Computed values

| Crystal | Space group | System | Functional | Remark | Calculated band gap [eV] | expt. |
|---|---|---|---|---|---|---|
| intermetallic V3Ni9Cu3Ga | P21/m, #11 | - | r2SCAN meta-GGA | - | 0.00 | - |
| Al2O2(TeO3) | P-1, #2 | - | HSE06 hybrid DFT | - | 4.09 | - |
| ordered CuGaGe0.5Si0.5S4 | C2, #5 | - | HSE06 hybrid DFT | - | 3.14 | - |
| CsCuHfS3 | Cmcm | - | r²SCAN+rVV10 | - | 0.97 | band gap = 1.7 eV (powder, diffuse reflectance) |
| Hf4InPb2N2 | P63/mmc | - | r2SCAN meta-GGA | - | 0.00 | - |
| SrFe7Sc15InS32 | Cm, #8 | - | HSE06 hybrid DFT | - | 1.86 | - |
| BeAl2SiP4 | Pc, #7 | - | HSE06 hybrid DFT | - | 2.08 | - |
| PbSnO4 | Pbcn | - | r2SCAN meta-GGA | - | 0.07 | - |
| Al2IrO6 (aluminum iridium oxide) | P42/mnm, #136 | - | r2SCAN meta-GGA | - | 0.00 | - |
| Ga4SnSe7 (gallium tin selenide) | Pc, #7 | - | r²SCAN+rVV10 | - | 2.10 | band gap = 2.55 eV (monoclinic, single crystal) |
| Tm2YSiO5N | Cc, #9 | - | HSE06 hybrid DFT | 4f levels left out | 5.59 | - |
| Hf7Ni8Sn4Sb4 (hafnium nickel tin antimonide) | I-4m2, #119 | - | HSE06 hybrid DFT | - | 0.68 | - |
| PbCu4Au3O12 (lead copper gold oxide) | Cmmm, #65 | - | r2SCAN meta-GGA | - | 0.00 | - |
| MgSiO3 | Pbca, #61 | - | HSE06 hybrid DFT | - | 6.77 | band gap = 8.8 eV (enstatite, 300 K, normal-incidence specular reflectance) |
| FeSi22O44(PO4) | P1 | - | HSE06 hybrid DFT | - | 5.22 | - |
| Sr16AcBi8Sc7O48 | P-1, #2 | - | HSE06 hybrid DFT | - | 3.51 | - |
| HfZrO4 | P-1 | - | HSE06 hybrid DFT | - | 5.37 | - |
| Cs3LiAg2TeS2 | P21/m | - | HSE06+D3 | - | 2.16 | - |
| LaB3O6 | C2/c | - | HSE06 hybrid DFT | - | 7.40 | - |
| intermetallic ErTmAu2 | Amm2, #38 | - | r2SCAN meta-GGA | 4f levels left out | 0.00 | - |
| Sr3Zn2As2S2 | C2/c, #15 | - | G0W0 with spin-orbit coupling | - | 2.82 | - |
| Ba4Sr4Ca4H5F19 | P-42m | start: r²SCAN | GW (G₀W₀@r²SCAN) | - | 6.45 | - |
| Na6Sr4TaSbO12 | F222 | - | HSE06 hybrid DFT | - | 4.77 | - |
| Li15MnPO7 | P1 | - | HSE06 hybrid DFT | - | 2.89 | - |
| MgTe (magnesium telluride) | P-3m1, #164 | - | DD-RSH-CAM with spin-orbit coupling | - | 3.15 | MgTe (phase not stated): band gap = 3.49 eV |
| CaPb2O2Br2 | Pnma, #62 | - | HSE06 hybrid DFT | - | 3.65 | - |
| Li9MoN5 (lithium molybdenum nitride) | I-4, #82 | - | DD-RSH-CAM with spin-orbit coupling | - | 4.10 | - |
| Na2(BH4)Br | I41/a, #88 | - | r²SCAN+rVV10 | - | 6.15 | - |
| Sr3SnTe4 (strontium tin telluride) | R-3m, #166 | - | HSE06 hybrid DFT | - | 1.96 | - |
| Li2CdSnS4 (lithium cadmium tin sulfide) | C2/m, #12 | - | HSE06+D3 | - | 2.57 | Li2CdSnS4 (orthorhombic, Pmn21): band gap = 3.26 eV |
| BaI2 (barium iodide) | P-3m1, #164 | - | optB86b-vdW | - | 3.43 | - |
| wurtzite BeS | P63mc, #186 | - | r2SCAN meta-GGA | - | 4.09 | BeS (F-43m): band gap = 5.5 eV |